Simulation summary

compound  space group  case  method  remark  result  experiment
rhombohedral Cd₅Se₂Te₃  R3m, rhombohedral  [1-100]–[11-20] shear strain: +1.12%  DFT (PBE)  -  mean distance to the closest neighbouring atom 2.755 Å; shortest Se nearest-neighbour distance 2.684 Å; longest Se bond length in the first coordination shell 2.755 Å  -
Bi2SbTe2S  P-3m1  -  r2SCAN meta-GGA  -  atomic volume 29.6 Å^3/atom  -
SrAl2Te4  I422  -  DFT (PBEsol)  -  atomic volume 31.9 Å^3/atom  -
B2 ScRu  -  -  WC  -  D(E) averaged from about 0.2 eV below to about 0.2 eV above EF 0.946 states/eV per atom; mean carrier speed at the Fermi energy 5.123 10⁵ m/s; direction-averaged Drude plasma frequency 7.331 eV; direction-averaged resistivity scaling figure of merit (ρ0λ) 6.420 10⁻¹⁶ Ω m²  -
Ga2Al2AsSb3  R3m  -2.25% uniaxial strain along [0001]  r2SCAN meta-GGA  -  cell length a 4.285 Å; c lattice constant 40.92 Å; mass per unit volume 4.849 g/cm3; mean distance to the closest neighbouring atom 2.571 Å; shortest Al nearest-neighbour distance 2.561 Å; longest Al bond length in the first coordination shell 2.640 Å  -
MgCuAl2  Cmcm  +1.5% shear strain between [100] and [010]  PET-OMAD-S (machine-learned potential)  -  E_strained − E_unstrained 0.381 meV atom⁻¹; tangential stress 0.517 GPa  -
cubic Ga₃Li  Pm-3m, cubic  under biaxial strain of -2.4% in the (111) plane  PET-OMAD-S (machine-learned potential)  -  E_strained − E_unstrained 4.830 meV atom⁻¹; mean in-plane stress σ∥ (positive = tensile) -2.136 GPa  -
triclinic PtPb₃P₂  P1, triclinic  -  PET-OMat-S (machine-learned potential)  -  lowest zone-center optical phonon frequency (negative if imaginary) 28.04 cm⁻¹  -
monoclinic WMo₃S₆Se₂  Cm, monoclinic  under biaxial strain of +4.5% in the (100) plane  GFN1-xTB (tight binding)  doubtful: it relaxed to a cell whose proportions differ from the given one's by over 8%  theoretical Eg 0.46 eV  -
wurtzite GaN  -  [1-100]–[0001] shear strain: +3%  DFT (PBEsol)  without LO-TO splitting  highest phonon wavenumber at q = 0 (without LO–TO splitting) 677 cm⁻¹  unstrained GaN (P63mc): highest zone-centre phonon 692 cm⁻¹ (300 K, inelastic x-ray scattering)
orthorhombic YAlGe  Cmcm, orthorhombic  -  vdW-DF-cx  doubtful: it includes the strain energy of another functional's geometry  E_form -0.73 eV/atom  -
orthorhombic Mn₂SnS₄  Cmmm, orthorhombic  -  DFT (PBEsol)  -  magnetic moment 0.00 μB per atom  -
orthorhombic SiC  Pmm2, orthorhombic  under biaxial strain of +1.2% in the (010) plane  SevenNet-0 (machine-learned potential)  -  E_strained − E_unstrained 2.384 meV atom⁻¹; mean in-plane stress σ∥ (positive = tensile) 2.949 GPa  -
wurtzite GaAs  -  -  PBEsol0  -  theoretical minimum direct band gap 1.670 eV  GaAs (F-43m): band gap 1.43 eV (bulk)
Na2MgSn  P63/mmc  -3% biaxial strain in the (0001) plane  DFT (PBEsol)  -  atomic volume 25.8 Å^3/atom  unstrained Na2MgSn (P63/mmc): volume 27.85 Å³/atom (293 K, diffraction)
CsPbI3  Pm-3m  on the lattice of CsPbBr3  vdW-DF-cx  -  hole eff. mass (directional harmonic avg.) 0.039 m_e  -
TaNbAsP  Imm2  +4.5% shear strain between [001] and [010]  rev-vdW-DF2  -  E_strained − E_unstrained 11.14 meV atom⁻¹; tangential stress 4.787 GPa  -
LT-TiPtGe  -  under biaxial strain of +0.5% in the (111) plane  DFT (PBE)  -  atomic volume 18.1 Å^3/atom  -
monoclinic Fe₇Ni  C2/m, monoclinic  under biaxial strain of +1% in the (001) plane  DFT-LDA  -  D(E) averaged from about 0.2 eV below to about 0.2 eV above EF 1.197 states/eV per atom; spin polarization near the Fermi level 9.21 %; largest on-site spin moment 2.014 μB; E_strained − E_unstrained 2.854 meV atom⁻¹; mean in-plane stress σ∥ (positive = tensile) 4.563 GPa  -
R-phase BiFeO₃  -  -  revPBE  not the ground state; doubtful  E − E(Pnma) -1.40 meV atom⁻¹  -
orthorhombic Rb₂LiVS₄  Fddd, orthorhombic  -  DFT (PBE)  -  effective mass of electrons 1.73 m_e  -
orthorhombic NbWCN  Pmm2, orthorhombic  -  MACE-MPA-0 (machine-learned potential)  -  E_form -0.41 eV/atom  -
tetragonal CSi₇  I-42m, tetragonal  -  GFN1-xTB (tight binding)  -  c33 158.4 GPa; c44 71.89 GPa; Hill-averaged Poisson ratio 0.278; Vickers hardness (empirical model) 8.523 GPa; vL (polycrystal) 8.909 km s⁻¹; transverse sound velocity vt of the polycrystalline aggregate 4.941 km s⁻¹  -
tetragonal YAlN₂  I4₁/amd, tetragonal  -  DFT (PBEsol)  -  hole eff. mass (directional harmonic avg.) 0.440 m_e  -
orthorhombic MgCd₂STe₂  Imm2, orthorhombic  -  DFT (PBE)  -  transverse sound velocity vt of the polycrystalline aggregate 1.736 km s⁻¹; Debye temperature from elastic wave velocities 183.6 K  -
orthorhombic HfGeTi₂O₈  Pmm2, orthorhombic  -  r2SCAN+rVV10  -  atomic volume 10.9 Å^3/atom  -
trigonal Al₃NP₂  P3m1, trigonal  lattice parameters set to Ga₃NP₂ values  DFT (PBEsol)  -  c44 42.63 GPa; Hill-averaged Poisson ratio 0.292; vL (polycrystal) 7.908 km s⁻¹; transverse sound velocity vt of the polycrystalline aggregate 4.282 km s⁻¹; Debye temperature from elastic wave velocities 552.3 K  -
orthorhombic Sn₂Si₃CGe₄  Imm2, orthorhombic  -  r2SCAN meta-GGA  -  atomic volume 21.4 Å^3/atom  -
tetragonal GeS2  I-42d  -  GW (G0W0@PBE)  -  theoretical minimum direct band gap 3.716 eV  -
PbBi2Se4  -  sheet, +3% uniaxial strain in its plane, at right angles to a shortest lattice vector  DFT (PBE)  -  E_vac − E_CBM 5.19 eV  -
Ti2Pd3  Cmcm  +3.6% shear strain between [010] and [001]  DFT (PBE)  -  theoretical Eg 0.00 eV  -
monoclinic InAl₃O₆  Cm, monoclinic  under biaxial strain of -1.5% in the (100) plane  DFT (PBEsol)  -  hole eff. mass (directional harmonic avg.) 2.961 m_e; E_strained − E_unstrained 4.498 meV atom⁻¹; mean in-plane stress σ∥ (positive = tensile) -4.396 GPa  -